pyrargyrite (silver thioantimonite) | r2SCAN + SOC | r2SCAN+SOC band gap 0.94 eV; vs measured: band gap = 1.91 eV (single crystal, 300 K, optical absorption edge)
Se5Sr6 (C2/m, #12) | r2SCAN + SOC | r2SCAN+SOC band gap 0.43 eV
barium perchlorate (Fddd, #70) | r2SCAN + SOC | r2SCAN+SOC band gap 6.72 eV
C26H26Cd2N4O10 (P-1) | r2SCAN + SOC | r2SCAN+SOC band gap 3.54 eV
Sr2BiH (P4/nmm) | r2SCAN + SOC | r2SCAN+SOC band gap 0.64 eV
Cd2Cl7CsLi2 (I4/mmm, #139) | r2SCAN + SOC | r2SCAN+SOC band gap 3.23 eV
Br5Ge2Rb (Cmcm, #63) | r2SCAN + SOC | r2SCAN+SOC band gap 1.73 eV
C7H7NO6Zn (C2/c, #15) | r2SCAN + SOC | r2SCAN+SOC band gap 3.42 eV
I4InNaO12 (P21/c, #14) | r2SCAN + SOC | r2SCAN+SOC band gap 3.61 eV
C12H18N8O2 (P-1, #2) | r2SCAN + SOC | r2SCAN+SOC band gap 4.10 eV
TlAuSnS3 (P21/m) | r2SCAN + SOC | r2SCAN+SOC band gap 0.88 eV
Cl2F4Na2Pt (C2/m, #12) | r2SCAN + SOC | r2SCAN+SOC band gap 2.46 eV
H9RaTc (P63/mmc, #194) | r2SCAN + SOC | r2SCAN+SOC band gap 4.06 eV
NaAgGeF6 (P-31c) | r2SCAN + SOC | r2SCAN+SOC band gap 2.93 eV
cubic barium fluoride (Fm-3m, #225) | r2SCAN + SOC | r2SCAN+SOC band gap 7.40 eV; vs measured: band gap = 10.5 eV
MgHg3S4 (P-43m) | r2SCAN + SOC | r2SCAN+SOC band gap 0.77 eV